Calculated properties

When trigonal C3 Ge3 Pb2 Si4 (#156) is calculated with rev-vdW-DF2, the atomic volume is 18.2 Å^3/atom. Experiment gives BiSe (Fm-3m) a volume of 26.87 Å³/atom (diffraction). When nevskite (bismuth monoselenide) is calculated with GFN1-xTB (tight binding), the atomic volume is 26.7 Å^3/atom. When B2 AlCo (Pm-3m) is calculated with PET-OMat-S (machine-learned potential), the atomic volume is 11.6 Å^3/atom. We ran PBEsol on trigonal Rh-Co compound RhCo2 (#164) (biaxially strained by +2% in the (0001) plane) and found that its atomic volume is 12.0 Å^3/atom. We ran GFN1-xTB (tight binding) on rhombohedral WTi4C5 (tungsten titanium carbide) (#166) and found that its atomic volume is 9.5 Å^3/atom. When tetragonal La2RuAlO6 (lanthanum ruthenium aluminum oxide) (#123) (at p = 12 GPa) is calculated with PET-OMAD-S (machine-learned potential), the atomic volume is 10.9 Å^3/atom. We ran PBEsol on tetragonal Bi1 Eu1 Re1 Sb1 (#139) and found that its atomic volume is 24.0 Å^3/atom. We ran LDA on Mo2S3Se (P3m1) (-0.5% uniaxial strain along [11-20]) and found that its atomic volume is 17.5 Å^3/atom. We ran r²SCAN on CuBiH4 (R-3m) and found that its atomic volume is 10.3 Å^3/atom. Experimentally, Sm2O3 (C2/m) has a volume of 14.97 Å³/atom (diffraction). When trigonal samarium sesquioxide (Sm2O3) (#164) is calculated with PBEsol, the atomic volume is 14.0 Å^3/atom. In the lab, LaAlO3 (Pm-3m) shows a volume of 11.08 Å³/atom (diffraction). When cubic lanthanum aluminium oxide is calculated with PBE, the atomic volume is 11.1 Å^3/atom. When Rb4AgInH8 (Cmmm) is calculated with PBE, the atomic volume is 23.9 Å^3/atom. When unstrained MnCoP (Pnma) is measured, the volume is 11.68 Å³/atom (diffraction). We ran PET-OMat-S (machine-learned potential) on hexagonal MnCoP (manganese cobalt phosphide) (#189) (biaxially strained by -1.2% in the (0001) plane) and found that its atomic volume is 11.2 Å^3/atom. When trigonal As1 Bi1 Ca1 Mg2 (#156) is calculated with PET-OMAD-S (machine-learned potential), the atomic volume is 26.1 Å^3/atom. We ran PBE on InAlBi2 (R-3m) (-3% uniaxial strain along [0001]) and found that its atomic volume is 29.2 Å^3/atom. We ran PBE on Si2CGe (Cm) (+2% uniaxial strain along [100]) and found that its atomic volume is 15.0 Å^3/atom. We ran PBEsol on orthorhombic Ge2 Hf1 O8 Si1 (#47) (at p = 7.5 GPa) and found that its atomic volume is 9.6 Å^3/atom. When Ga4ISe2S (Cm) is calculated with PBE (remark: doubtful), the atomic volume is 28.3 Å^3/atom. We ran PET-OMat-S (machine-learned potential) on Mn6PtNiN2 (P4/mmm) (-2.4% biaxial strain in the (001) plane) and found that its atomic volume is 11.3 Å^3/atom. When tetragonal Pb2NbTaO6 (lead niobium tantalum oxide) (#123) is calculated with SevenNet-0 (machine-learned potential), the atomic volume is 13.8 Å^3/atom. We ran PBE on rhombohedral Ga3ScO6 (gallium scandium oxide) (#148) (ordering with R-3 symmetry, 29% of pairs unlike) and found that its atomic volume is 10.5 Å^3/atom. We ran PBEsol+D3 on hexagonal In2GaAlO6 (indium gallium aluminum oxide) (#187) and found that its atomic volume is 11.3 Å^3/atom. We ran r²SCAN+D3(BJ) on orthorhombic Cd1 S1 Se4 (#31) (uniaxial strain ∥ [100]: +1.6%) and found that its atomic volume is 32.0 Å^3/atom. When rhombohedral Sb1 Sc1 Se1 Te2 (#160) (biaxially strained by -3% in the (0001) plane) is calculated with PBE+D3(BJ), the atomic volume is 26.7 Å^3/atom.